Computed values

crystal & symmetry & system & observed & functional & remark & E_f [eV atom⁻¹] \\
\hline
Au3InBi & P3m1 & - & - & r²SCAN & - & -0.06 \\
Al3NbO7 & Pnma, No. 62 & - & - & LDA & doubtful: it includes the strain energy of another functional's geometry & -2.96 \\
Sn4C2AsSe & P-6m2, No. 187 & - & - & HSE06 & - & 0.70 \\
HfSnSe2Te2 & Cm, No. 8 & - & - & LDA & doubtful: it includes the strain energy of another functional's geometry & -0.61 \\
ordered Sn0.1875Ge0.75Si0.0625 & R3m, No. 160 & - & - & SevenNet-l3i5 (machine-learned potential) & - & 0.03 \\
ordered MgGeP1.5As0.5 & Amm2, No. 38 & P1 order with 50% unlike pairs & - & LDA & doubtful: it includes the strain energy of another functional's geometry & -0.17 \\
Rb3KIn4As4H4 & R3m & - & - & PBEsol & - & -0.32 \\
TiNi3 & Pmmn, No. 59 & - & TiNi3 (P63/mmc): formation enthalpy -175 kJ/mol (solution calorimetry in liquid Al) & r²SCAN-L & - & -0.41 \\
Pb4Bi4Se5Te5 & Pm & - & - & r²SCAN+rVV10 & - & -0.43 \\
Mn4GaSn3 & R3 & - & - & r²SCAN & - & 0.05 \\
SrCuTeF & P4/nmm, No. 129 & - & - & PBEsol+D3 & - & -1.91 \\
Zr3Ti2VPd2 & C2 & - & - & PET-OMat-S (machine-learned potential) & - & -0.25 \\
Cs3Na3As2 & P3m1 & - & - & r²SCAN & - & -0.45 \\
In3Ga2Bi5 & P4/mmm & - & - & PBEsol & - & 0.05 \\
ordered Hf0.75Zr0.25SSe & P-3m1, No. 164 & - & - & r²SCAN-L & doubtful: it includes the strain energy of another functional's geometry & -1.63 \\
Mn2B3 & P63/mmc, No. 194 & - & - & PET-OMat-S (machine-learned potential) & - & -0.29 \\
Ni4In3 & I4/mmm, No. 139 & - & - & PBEsol & - & -0.01 \\
Ca3Sn2O7 & I4/mmm, No. 139 & - & - & r²SCAN & - & -2.49 \\
ordered In0.5Ga0.5P & P3m1, No. 156 & - & - & r²SCAN & - & -0.40 \\
Ca4SbBr5 & C2/m, No. 12 & - & - & r²SCAN & - & -2.14 \\
ordered Mg0.5Cd0.25Zn0.25Se & Cm, No. 8 & - & - & rSCAN & doubtful: it includes the strain energy of another functional's geometry & -1.13 \\
ZrCo2NiSi5 & P3m1 & - & - & MACE-MPA-0 (machine-learned potential) & - & -0.46 \\
Pd5As & C2/m, No. 12 & - & - & mBEEF & doubtful: it includes the strain energy of another functional's geometry & -0.34 \\
Ni2AgIn2 & P3m1, No. 156 & - & - & PBEsol & - & -0.08 \\